DFT results

Zn-Mg compound ZnMg2 in I4/mcm by v2-sregTM => electronic DOS in a window of about ±0.2 eV centered on the Fermi energy 0.381 states/eV per atom
BiSb3STe5 in Pm, +1.2% uniaxial strain along [001] by r²SCAN+D3(BJ) => lowest zone-center optical phonon frequency (negative if imaginary) 33.27 cm⁻¹
Sr-Ag-In compound Sr2Ag3In in Cm by HSEsol+SOC => electronic DOS in a window of about ±0.2 eV centered on the Fermi energy 0.474 states/eV per atom
RbNbO3 in R3m, on the lattice of KNbO3 by DFT-r2SCAN => calculated band gap 2.54 eV
SrMgPdGe2 in I-4m2 by DFT-PBEsol => (ρλ)_ab 18.13 10⁻¹⁶ Ω m², ρ0λ along c 19.27 10⁻¹⁶ Ω m², ν_VRH 0.254, polycrystalline P-wave velocity 4.673 km s⁻¹, transverse sound velocity vt of the polycrystalline aggregate 2.685 km s⁻¹, Debye temperature (elastic) 325.4 K
hafnium tantalum nitride (Hf3TaN4) in Pmm2 by DFT-PBEsol => mean atomic volume 11.1 Å3/atom
hafnium zirconium nickel antimonide (Hf2ZrNi4Sb4) in I-42m by DFT-HSE06 => formation energy from the elements -0.76 eV atom⁻¹
SbP5 in Cm by r²SCAN+D3(BJ) (remark: doubtful: two programs disagree under rev-vdW-DF2) => electron effective mass 0.42 mₑ
B2 CuTi in Pm-3m by DFT-r2SCAN (remark: doubtful: a missing or small moment may come from starting with too little spin, or none) => electronic DOS in a window of about ±0.2 eV centered on the Fermi energy 1.884 states/eV per atom, mean Fermi velocity ⟨vF⟩ 1.985 10⁵ m/s
zirconium titanium aluminum boride (ZrTi2AlB) in P4/mmm by PET-MAD-S 1.6 (machine-learned potential) => VRH shear modulus G 85.41 GPa, VRH Young's modulus 208.0 GPa, single-crystal elastic constant C11 277.8 GPa, single-crystal elastic constant C12 47.91 GPa, single-crystal elastic constant C13 38.11 GPa, single-crystal elastic constant C33 302.2 GPa
cubic spinel Ge3N4, at 2.5 GPa by DFT (LDA) => mean electronic dielectric constant ε∞ 6.793, orientationally averaged refractive index in the long-wavelength limit 2.606, optical anisotropy Δn (ne − no) 0.000 [observed: Ge3N4 (Fd-3m) at ambient pressure: refractive index 2.4 (Brillouin scattering combined with laser ultrasonics)]
CdTiTeO6 in P312 by DFT-r2SCAN => low-frequency dielectric constant 15.8
strontium lanthanum platinum phosphide (SrLaPt2P2) in P-3m1 by DFT-r2SCAN => ρ0λ along c 927.8 10⁻¹⁶ Ω m²
scandium aluminum nitride (Sc2AlN3) in P-3m1, -1% biaxial strain in the (0001) plane by GW (G₀W₀@HSE06) => calculated band gap 1.68 eV
Ru2LaGeP in I4mm, +2% biaxial strain in the (001) plane by r²SCAN+D3(BJ)-ATM => electronic DOS in a window of about ±0.2 eV centered on the Fermi energy 0.394 states/eV per atom, strain energy Es 13.42 meV atom⁻¹, average of the two in-plane principal stresses (tension taken as positive) 6.046 GPa
Sc-Zr-Ru-Fe compound ScZrRuFe in F-43m by PET-OMat-S (machine-learned potential) => compression modulus 141 GPa
Fe2Ag2SeTe3 in C2 by HISS (remark: not the ground state) => calculated band gap 0.00 eV
Fe-Rh-Al compound FeRh3Al2 in P4/mmm by optPBE-vdW => formation energy from the elements -0.73 eV atom⁻¹
Ti-Ag compound TiAg in Pmma, +1.2% biaxial strain in the (010) plane by DFT-PBEsol => mean atomic volume 16.5 Å3/atom [observed: unstrained TiAg (P4/mmm): volume 17.17 Å³/atom (diffraction)]
potassium silver chloride (KAgCl2) in R-3m, on the lattice of KAuCl2 by HSE06+BSE => ground-state direct-exciton binding energy 2.442 eV, excitation energy of the lowest-lying bright excitonic state 4.190 eV, n_BSE(589 nm) 1.710
magnesium zinc oxide (MgZn5O6) in P31m by DFT-PBEsol (remark: doubtful) => mean electronic dielectric constant ε∞ 4.652, average lattice thermal conductivity at 300 K 27.84 W/mK, lattice thermal conductivity perpendicular to the c axis at 300 K 26.76 W/mK, κL along the c axis at 300 K 29.99 W/mK, Tr(κL)/3 at 300 K with zero isotopic mass variance 30.13 W/mK, orientationally averaged refractive index in the long-wavelength limit 2.157
Sr2VWO6 in Fm-3m by DFT-PBEsol (remark: not the ground state) => electronic DOS in a window of about ±0.2 eV centered on the Fermi energy 0.399 states/eV per atom, spin polarization around the Fermi energy 29.60 %, maximum spin magnetic moment on a single atom 0.642 μB
Hf-Rh-Zn compound Hf4RhZn in P4/mmm by DFT-HSE06 => formation energy from the elements -0.47 eV atom⁻¹
barium magnesium selenide (BaMgSe2) in P4/mmm by DFT-PBEsol (remark: doubtful: the cell and its end members may not have kept one structure) => mixing energy relative to MgSe and BaSe in the Fm-3m structure 288.4 meV atom⁻¹